FePd2Ga [P4/mmm, No. 123] by hybrid DFT (HSE06) (remark: doubtful: it includes the strain energy of another functional's geometry) -> formation energy -0.55 eV per atom
C6H15Cl3CuN2O [Pna21, No. 33], at a pressure of 1.5 GPa by r²SCAN+D3(BJ) -> volume 8.9 Å³ per atom; vs measured: C6H15Cl3CuN2O (Pna21) at ambient pressure: volume 9.76 Å³/atom (93 K, diffraction)